Within PBE+D3, NaLi7O4 (P-43m) (+3% shear strain between [110] and [001]) is found to have a calculated min. direct gap of 4.425 eV.

MgO (Fm-3m) (+2% biaxial strain in the (001) plane) was studied in DFT (PBEsol), where its calculated min. direct gap equals 4.355 eV. When unstrained MgO (magnesia, Fm-3m) is measured, the band gap is 7.8 eV.

Within SevenNet-l3i5 (machine-learned potential), the manganese nickel germanide Mn3Ni3Ge2 (No. 166) is found to have a lowest Γ-point phonon frequency excluding acoustic modes (imaginary reported as negative) of 92.54 cm^-1.

Within GFN1-xTB (tight binding), the aluminum indium gallium arsenide Al2InGa3As6 (No. 157) is found to have an atomic volume of 23.3 Å3/atom.

Within MACE-MPA-0 (machine-learned potential), 1T-PdTe2 ((0001) in-plane biaxial strain of -1%) is found to have a lowest Γ-point phonon frequency excluding acoustic modes (imaginary reported as negative) of 67.93 cm^-1.

A sheet of YSbS3 was studied in revTPSS, where its EA equals 4.28 eV.

Cd3Hg3SeTe5 (No. 8) was studied in Stillinger-Weber (force field), where its modulus of rigidity (Hill average) equals 17.68 GPa and its Hill-averaged Young's modulus equals 46.74 GPa.

cubic O3PbTi (No. 221) was studied in revTPSS, where its atomic volume equals 12.3 Å3/atom. In experiments on O3PbTi (P4mm), the volume is 12.63 Å³/atom (diffraction).

the scandium aluminum oxide ScAlO3 (No. 160) was studied in PBE+D3(BJ) (remark: doubtful: the cell is unstable against strain in DFT), where its second-order elastic constant C11 equals 171.8 GPa, its second-order elastic constant C12 equals 225.3 GPa, its second-order elastic constant C13 equals 100.2 GPa, its second-order elastic constant C33 equals 239.7 GPa and its second-order elastic constant C44 equals 48.02 GPa.

A 2D form of tungsten molybdenum sulfide WMoS4 was studied in DFT (PBE) (remark: without LO-TO splitting), where its maximum zone-center phonon frequency (no LO-TO splitting) equals 447 cm^-1.

the tantalum carbide Ta3C2 (No. 194) was studied in DFT (PBEsol), where its a-axis lattice constant equals 3.120 Å, its c equals 15.51 Å, its crystallographic density D_x equals 14.39 g/cm³ and its mean nearest-neighbor separation equals 2.162 Å.

GeO4Sn (No. 115) was studied in AM05, where its calculated E_g equals 0.40 eV.

α-cristobalite O2Si was studied in DFT (PBE), where its calculated min. direct gap equals 5.569 eV. Experimentally, O2Si (P42/mnm) has an optical gap of 8.75 eV (single crystal, 290 K, optical absorption threshold).

Within LAK, the strontium zirconium tin oxide Sr2ZrSnO6 (No. 83) (remark: doubtful: it includes the strain energy of another functional's geometry) is found to have a formation energy of -3.11 eV per atom.

SeTe2Zn3 (No. 44) was studied in DFT (PBE) (remark: doubtful: it includes the strain energy of another functional's geometry), where its formation energy equals -0.61 eV per atom.

the indium aluminum antimonide InAlSb2 (No. 156) was studied in DFT-LDA, where its hole conductivity effective mass (directional harmonic mean) equals 0.093 m0, its modulus of rigidity (Hill average) equals 26.37 GPa, its Hill-averaged Young's modulus equals 67.50 GPa, its second-order elastic constant C11 equals 89.44 GPa and its second-order elastic constant C12 equals 35.29 GPa.

Within DFT (PBE), a 2D form of lead chloride PbCl2 is found to have an EA of 4.29 eV.

GeSn2N4 (P21/m) (-1.5% uniaxial strain along [001]) was studied in DFT (PBEsol) (remark: doubtful), where its hole conductivity effective mass (directional harmonic mean) equals 5.717 m0.

Within DFT-LDA, the lead germanide PbGe3 (No. 160) is found to have a compression modulus of 56 GPa.

Within rev-vdW-DF2, NbReS2Se2 (No. 187) (uniaxial strain ∥ [1-100]: +1%) is found to have a calculated E_g of 0.00 eV.

Within RPBE, CuGaW2O8 (P2) (+1.5% shear strain between [001] and [010]) is found to have an elastic strain energy of 0.484 meV per atom and a shear stress component of 0.920 GPa.

the thallium indium iodide Tl2InI3 (No. 65) was studied in DFT (PBEsol), where its calculated E_g equals 0.85 eV.

HfZrNi2Si4 (Pm) (+3% biaxial strain in the (001) plane) was studied in DFT (r2SCAN), where its average DOS within approximately ±0.2 eV of the Fermi level equals 0.319 states/eV per atom.

α-HO2Sc (No. 62) was studied in MACE-MPA-0+D3(BJ) (machine-learned potential), where its formation energy equals -2.84 eV per atom. Experimentally, HO2Sc (orthorhombic) has a formation enthalpy of -1093.3 kJ/mol, or -2.8328 eV/atom (298 K).